Calculated properties

With r2SCAN, we obtain for tantalum (Im-3m) a volume of 18.1 Å³ per atom. Experimentally, it has a volume of 18.06 Å³/atom (diffraction).
Calculations on cubic dititanium carbide with rev-vdW-DF2 yield a volume of 13.2 Å³ per atom.
With rev-vdW-DF2, we obtain for Ir2Si (Pnma) a volume of 13.7 Å³ per atom.
With rev-vdW-DF2, we obtain for CoN (F-43m) (remark: has imaginary modes) a volume of 9.5 Å³ per atom.
Calculations on Zr5Al4 (P63/mcm) with rev-vdW-DF2 yield a volume of 19.7 Å³ per atom.
With rev-vdW-DF2, we obtain for beta-PdZn (P4/mmm) a volume of 14.2 Å³ per atom. When PdZn (P4/mmm) is measured, the volume is 14.06 Å³/atom (diffraction).
With rev-vdW-DF2, we obtain for CoBr2 (P-3m1) (remark: open d shells are described poorly without a U) a volume of 24.2 Å³ per atom.
Calculations on monoclinic Nb6C5 with rev-vdW-DF2 yield a volume of 12.2 Å³ per atom. In the lab, it shows a volume of 12.00 Å³/atom (diffraction).
With rev-vdW-DF2, we obtain for RhSi (Pnma) a volume of 13.8 Å³ per atom. In experiments on RhSi (P21/c), the volume is 13.04 Å³/atom (diffraction).
With rev-vdW-DF2, we obtain for gamma-vanadium dihydride a volume of 6.2 Å³ per atom. Experiment gives it a volume of 6.49 Å³/atom (diffraction).
Calculations on titanium nitride with rev-vdW-DF2 yield a volume of 9.5 Å³ per atom. In experiments on it, the volume is 9.51 Å³/atom (diffraction).
With rev-vdW-DF2, we obtain for tungsten oxytetrachloride (I4) (remark: has imaginary modes) a volume of 23.7 Å³ per atom. Experimentally, WOCl4 (I4) has a volume of 23.94 Å³/atom (diffraction).